We ran r²SCAN on RbAu5 (P6/mmm) (+5.4% shear strain between [1-100] and [11-20]) and found that its mean nearest-neighbour distance is 2.872 Å, its shortest Au nearest-neighbour distance is 2.777 Å and its first-shell Au bond distance (max.) is 2.991 Å.
We ran MACE-MPA-0 (machine-learned potential) on HfIr3 (Pm-3m) and found that its incompressibility is 271 GPa. In experiments on it, the bulk modulus is 279 GPa (powder, high-pressure X-ray diffraction).
When Cu4ClI3 (Cm) (external pressure of 1 GPa) is calculated with PBEsol, the first-shell Cl bond distance (max.) is 2.388 Å and the relative volume variation is -1.941 %.
We ran rev-vdW-DF2 on CsRbPdBr5Cl (Imm2) and found that its enthalpy of formation is -1.32 eV atom⁻¹.
We ran LDA on Pb13Si3 (P3m1) (remark: doubtful: it includes the strain energy of another functional's geometry) and found that its enthalpy of formation is 0.43 eV atom⁻¹.
We ran PBE on RbLaSn2S6 (P4/mmm) (on the lattice of RbLaTi2S6) and found that its N(E) within ~0.2 eV of EF is 0.162 states/eV per atom.
We ran LDA on AgO2 (Cmcm) (at the lattice parameters of CuO2) and found that its N(E) within ~0.2 eV of EF is 0.556 states/eV per atom.
When a 2D slab of SnCdSSe is calculated with HSE06 (remark: doubtful), the ionization potential is 4.11 eV.
When β-Si3N4 (P63/m) (+1.5% biaxial strain in the (11-20) plane) is calculated with PBEsol, the softest optical mode frequency at q = 0 (negative if unstable) is 170.8 cm^-1, the ε∞ (isotropic average) is 4.343 and the zero-frequency electronic refractive index (directional average) is 2.084. Measurements on unstrained Si3N4 (P63/m) find an electronic permittivity of 4. Measurements on unstrained Si3N4 (β, P63/m) find a refractive index of 2.05 (at 589 nm, least principal value).
When a 2D slab of InTe is calculated with LDA, the theoretical bandgap energy is 1.66 eV.
We ran r²SCAN+D3(BJ) on W4Se7Te (Pm) (ε_biax = +1.6% in the (001) plane) and found that its lattice parameter a is 5.850 Å, its b is 3.381 Å, its c is 13.18 Å, its theoretical density is 9.020 g/cm^3, its mean nearest-neighbour distance is 2.556 Å and its shortest Te nearest-neighbour distance is 2.710 Å.
When anti-CdCl2-type Cs2O (R-3m) (ε_biax = -3.6% in the (0001) plane) is calculated with PBEsol, the lattice parameter a is 3.976 Å, the c is 21.26 Å, the theoretical density is 4.822 g/cm^3, the mean nearest-neighbour distance is 2.781 Å, the shortest Cs nearest-neighbour distance is 2.781 Å and the first-shell Cs bond distance (max.) is 2.781 Å. In experiments on unstrained Cs2O (R-3m), a = 4.256, c = 18.99 Å (X-ray powder diffraction). In experiments on unstrained Cs2O (hexagonal, R-3m), the density is 4.65 g/cm³ (298 K).
We ran RPBE on FeRu (Pm-3m) (-1% biaxial strain in the (001) plane) and found that its magnetic moment is 0.00 μ_B/atom.
We ran r²SCAN on D023 MnPd3 (I4/mmm) (no spin) and found that its N(E) within ~0.4 eV of EF is 1.948 states/eV per atom.
We ran LDA on GeSc4Te7 (P-3m1) and found that its mean atomic volume is 27.1 Å^3/atom.
When Fe4S3Te (P4mm) (ε_biax = +2% in the (001) plane) is calculated with PBE+D3(BJ) (remark: doubtful), the out-of-plane strain ε⊥ for the (001) orientation is -2.119 %.
When TlNaCl2 (R-3m) is calculated with PET-OMAD-S (machine-learned potential), the mean atomic volume is 26.6 Å^3/atom.
We ran LAK on Ta2O5 (Cmmm) (remark: doubtful) and found that its effective mass of electrons is 0.44 m0.
We ran PBE on FeNi3B4 (Pm) (+3.6% shear deformation between [010] and [001]) and found that its magnetic moment is 0.11 μ_B/atom.
We ran PBE on tetragonal SrTiO3 (I4/mcm) (ε_biax = -2% in the (001) plane) and found that its mean atomic volume is 11.9 Å^3/atom. When unstrained SrTiO3 (I4/mcm) is measured, the volume is 11.84 Å³/atom (diffraction).
When NaLiBa2Sb2 (P-62m) is calculated with r²SCAN (remark: doubtful: it includes the strain energy of another functional's geometry), the enthalpy of formation is -1.07 eV atom⁻¹.
We ran HSE06 on quartz (SiO2) (P3121) (-1.5% biaxial strain in (0001), no Poisson relaxation) and found that its theoretical minimum direct energy gap is 7.800 eV. In experiments on unstrained SiO2 (P42/mnm), the optical gap is 8.75 eV (single crystal, 290 K, optical absorption threshold).
When a sheet of In3GaSe3S (+2.4% biaxial strain in its plane) is calculated with LDA, the E_vac − E_CBM is 4.82 eV.
We ran HSE06 on a 2D slab of WSSe and found that its theoretical bandgap energy is 2.38 eV.